{"formula": "AsTaBr8", "sg": "P2/m, no. 10", "xc": "DFT (LDA)", "remark": "doubtful", "directional harmonic mean hole mass ⟨1/mh*⟩⁻¹ [mₑ]": 0.952}
{"formula": "CuNiIrRu", "sg": "Pmm2, no. 25", "case": "-1.5% [100] uniaxial strain", "xc": "DFT-PBE", "first-shell Ni bond distance (max.) [Å]": 2.684}
{"formula": "MgCd3S2Se2", "sg": "P3m1", "xc": "DFT-r2SCAN", "average electron effective mass [mₑ]": 0.16}
{"formula": "Hf2S3Se", "sg": "P3m1", "xc": "PBE+D3(BJ)", "isotropic shear modulus μ (Hill approximation) [GPa]": 28.16, "Young's modulus E in the Hill approximation [GPa]": 68.23, "elastic constant C11 [GPa]": 140.3, "elastic constant C12 [GPa]": 26.64, "elastic constant C13 [GPa]": 8.68}
{"formula": "Cd2SeTe", "sg": "R3m", "case": "+1.2% biaxial strain in the (0001) plane", "xc": "DFT-PBE", "remark": "without LO-TO splitting", "maximum zone-center phonon frequency (no LO-TO splitting) [cm^-1]": 162}
{"formula": "WTiO5", "sg": "Pmc2_1, no. 26", "xc": "DFT-PBEsol", "volume per atom [Å^3/atom]": 16.0}
{"formula": "TaSbO5", "sg": "I4mm, no. 107", "xc": "DFT-PBE", "ΔEf [eV per atom]": -1.70}
{"formula": "Al3InAs4", "sg": "P-43m", "xc": "DFT-PBE", "volume per atom [Å^3/atom]": 24.9}
{"formula": "rock-salt ErSb", "sg": "Fm-3m", "case": "-2% biaxial strain in the (111) plane", "xc": "RPBE", "net magnetic moment μ [μB/atom]": 1.39}
{"formula": "InSbSe3", "case": "sheet", "xc": "DFT-HSE06", "computed electronic band gap [eV]": 1.21}
{"formula": "Ca2NCl", "sg": "P-3m1, no. 164", "xc": "DFT-PBE", "computed electronic band gap [eV]": 2.20}
{"formula": "Sn3SSe5", "sg": "P3m1", "case": "on the lattice of Pt3SSe5", "xc": "DFT-r2SCAN", "mean density of states in a window of roughly ±0.2 eV centred on EF [states/eV per atom]": 0.165}
{"formula": "Sn4S5Se3", "sg": "Cm", "case": "-1.5% biaxial strain in the (001) plane", "xc": "DFT-PBEsol", "average electron effective mass [mₑ]": 0.36}
{"formula": "Ga3Al3P2As4", "sg": "Cm, no. 8", "xc": "DFT-PBEsol", "average electron effective mass [mₑ]": 0.09}
{"formula": "Sn3HfS3Se5", "sg": "Pm, no. 6", "xc": "PET-OMat-S+D3(BJ) (machine-learned potential)", "isotropic shear modulus μ (Hill approximation) [GPa]": 17.83, "Young's modulus E in the Hill approximation [GPa]": 45.46, "Poisson's ratio (Voigt–Reuss–Hill average)": 0.275}
{"formula": "NbFeO2Se2", "sg": "P2/m, no. 10", "case": "ferromagnetic order", "xc": "DFT-HSE06", "net magnetic moment μ [μB/atom]": 0.82}
{"formula": "Ga2Al2P3As", "sg": "Pm, no. 6", "case": "+0.8% [100] uniaxial strain", "xc": "DFT (LDA)", "directional harmonic mean hole mass ⟨1/mh*⟩⁻¹ [mₑ]": 0.291, "E_strain [meV atom⁻¹]": 0.663, "longitudinal stress in uniaxial tension (+) or compression (−) [GPa]": 1.295}
{"formula": "TiMo2S6", "case": "sheet", "xc": "PW91", "work function φ [eV]": 5.80}
{"formula": "Al2GaN3", "sg": "Cmc2_1, no. 36", "xc": "DFT-PBE", "static dielectric constant": 9.4}
{"formula": "WMoN2", "sg": "P3m1, no. 156", "case": "under biaxial strain of +1% in the (10-10) plane", "xc": "DFT-PBE", "c [Å]": 23.18, "mass per unit volume [g cm⁻³]": 12.44, "mean nearest-neighbor separation [Å]": 2.186, "shortest N–neighbor distance in the first coordination shell [Å]": 2.179, "first-shell N bond distance (max.) [Å]": 2.217, "(10-10) out-of-plane strain [%]": -0.665}
{"formula": "zinc-blende InSb", "experiment": "volume = 33.85 Å³/atom (diffraction)", "xc": "DFT (LDA)", "volume per atom [Å^3/atom]": 33.4}
{"formula": "GePb2O6", "sg": "C222, no. 21", "xc": "DFT-PBE", "remark": "doubtful", "directional harmonic mean hole mass ⟨1/mh*⟩⁻¹ [mₑ]": 5.365}
{"formula": "rhombohedral NbKO3", "sg": "R3m, no. 160", "xc": "DFT-PBEsol", "computed electronic band gap [eV]": 2.40}
{"formula": "BaHfInSi2", "sg": "Cmmm", "xc": "PET-OMat-S (machine-learned potential)", "ΔEf [eV per atom]": -0.22}
{"formula": "AsNbO4", "sg": "Cmcm, no. 63", "xc": "WC", "directional harmonic mean hole mass ⟨1/mh*⟩⁻¹ [mₑ]": 0.459}
{"formula": "rock-salt ZrC", "sg": "Fm-3m", "xc": "PBEsol+SOC", "density of states at the Fermi level [states/eV per atom]": 0.145}
{"formula": "Cd4MgSe5", "sg": "I-4m2", "xc": "PBEsol+D3(BJ)", "directional harmonic mean hole mass ⟨1/mh*⟩⁻¹ [mₑ]": 0.252, "isotropic shear modulus μ (Hill approximation) [GPa]": 13.98, "Young's modulus E in the Hill approximation [GPa]": 38.69, "elastic constant C11 [GPa]": 79.35, "elastic constant C12 [GPa]": 38.11}
{"formula": "BiSbSeTe2", "sg": "P2_1/m, no. 11", "case": "+1.2% [100] uniaxial strain", "xc": "PBE+D3(BJ)", "volume per atom [Å^3/atom]": 30.9}
{"formula": "Al4TaTi", "sg": "Amm2, no. 38", "xc": "vdW-DF-C09", "remark": "doubtful: it includes the strain energy of another functional's geometry", "ΔEf [eV per atom]": -0.32}
{"formula": "PdPtSi2", "sg": "Pmn2_1, no. 31", "xc": "DFT-r2SCAN", "unit-cell parameter a [Å]": 3.563, "cell parameter along the b axis [Å]": 5.580, "c [Å]": 6.014, "mass per unit volume [g cm⁻³]": 9.934, "mean nearest-neighbor separation [Å]": 2.424, "shortest Pd–neighbor distance in the first coordination shell [Å]": 2.413}
{"formula": "In4AlSb5", "sg": "R3m", "xc": "r2SCAN+D3(BJ)", "directional harmonic mean hole mass ⟨1/mh*⟩⁻¹ [mₑ]": 0.068}
{"formula": "MoSSe", "case": "sheet, +2.4% uniaxial strain along a shortest lattice vector", "xc": "GFN1-xTB (tight binding)", "E_strain [meV atom⁻¹]": 4.101, "uniaxial stress as force per unit width (positive for tension) [N/m]": 1.669}